First-principles data

hexagonal ZnS, -3% [1-100] uniaxial strain by HSE06 => calculated band gap E_g 3.4 eV; vs experiment: unstrained ZnS (2H, P63mc): band gap = 3.91 eV (2 K, gap at Gamma)
tetragonal Pt4RuFe3 (I4/mmm) by MACE-MPA-0 (machine-learned potential) (remark: not the ground state; doubtful: the cell and its end members may not have kept one structure) => ΔE_mix vs. P4/mmm FePt and P4/mmm RuPt 14.32 meV atom⁻¹
SrPd2SiP (I4mm) by PBEsol => formation energy -0.9 eV atom⁻¹
α-Ta2C, biaxially strained by +1.6% in the (11-20) plane by vdW-DF-C09 (remark: without LO-TO splitting) => highest Γ-point phonon frequency 669 cm-1
LiBr (P42/mnm) by PBEsol => mean atomic volume 26 Å^3/atom; vs experiment: LiBr (Fm-3m): volume = 20.81 Å³/atom (diffraction)
tetragonal Mg5SeTe4 (I-4m2), biaxially strained by -2% in the (001) plane by HSE06 => calculated band gap E_g 3.0 eV
Mg2GeZnO4 (Pmm2), on the lattice of Mg2SnZnO4 by r2SCAN (remark: without LO-TO splitting) => highest Γ-point phonon frequency 574 cm-1
orthorhombic GaInZn4Sr2Ge2 (Amm2), using the Sr2Zn4AlGaGe2 cell parameters by r2SCAN => lowest optical-branch frequency at the BZ center (negative for an imaginary mode) 60.90 cm-1
Mg3CdPd6Si2 (R3m) by r2SCAN => formation energy -0.6 eV atom⁻¹
Ba2AuP (Fm-3m) by LDA => calculated band gap E_g 0.5 eV
monoclinic CdCsAs (C2/m) by r2SCAN => formation energy -0.5 eV atom⁻¹
tetragonal CuNi2Mo (P4/mmm) by PBEsol => basal-plane resistivity scaling figure of merit (ρ_0λ) 8.290 10⁻¹⁶ Ω m², c-axis resistivity–mean free path product 9.192 10⁻¹⁶ Ω m², Poisson's ratio (Hill) 0.331, isotropic aggregate V_P 5.876 km/s, S-wave velocity of the polycrystalline material 2.954 km/s, Debye characteristic temperature from elastic data 433.4 K
monoclinic CsRbI2Se6 (Pm) by r2SCAN => formation energy -0.5 eV atom⁻¹
SnSi4C5 (Imm2) by PET-OMat-S (machine-learned potential) => Debye characteristic temperature from elastic data 874.8 K
tetragonal CdP2 (I4_122) by PBEsol (remark: without LO-TO splitting) => highest Γ-point phonon frequency 447 cm-1; vs experiment: CdP2 (P43212): highest zone-centre phonon = 465.7 cm⁻¹ (single crystal, infrared reflectance)
BaSnO3 (R-3c) by HSE06 => calculated band gap E_g 2.6 eV; vs experiment: BaSnO3 (perovskite, Pm-3m): band gap = 3.1 eV
monoclinic TlK2RbCl4 (P2/m) by PBEsol => electron effective mass 0.65 mₑ
rhombohedral Al2In3AsSb4 (R3m), biaxially strained by -1% in the (10-10) plane by PBEsol => mean atomic volume 31 Å^3/atom
Sr2SeF2 (I4/mmm) by HSE06 => calculated smallest direct gap 4.202 eV
rhombohedral Zn3HgMgS5 (R3m) by PBEsol (remark: doubtful) => direction-averaged optical dielectric constant 6.352, orientationally averaged refractive index in the long-wavelength limit 2.520
WCu2Ni (P4/mmm), on the lattice of WRu2Ni by LDA => net magnetization 0.4 μB per atom
monoclinic Be2Ge2P3Sb (C2) by HSE06 => bulk modulus B 82 GPa
rhombohedral Ti2CdC (R3m) by r²SCAN+SOC => mean atomic volume 15 Å^3/atom
rhombohedral GaAuPdCa (R3m) by PBEsol => second-order elastic constant C44 21.21 GPa, Poisson's ratio (Hill) 0.314, isotropic aggregate V_P 3.377 km/s, S-wave velocity of the polycrystalline material 1.760 km/s, Debye characteristic temperature from elastic data 215.1 K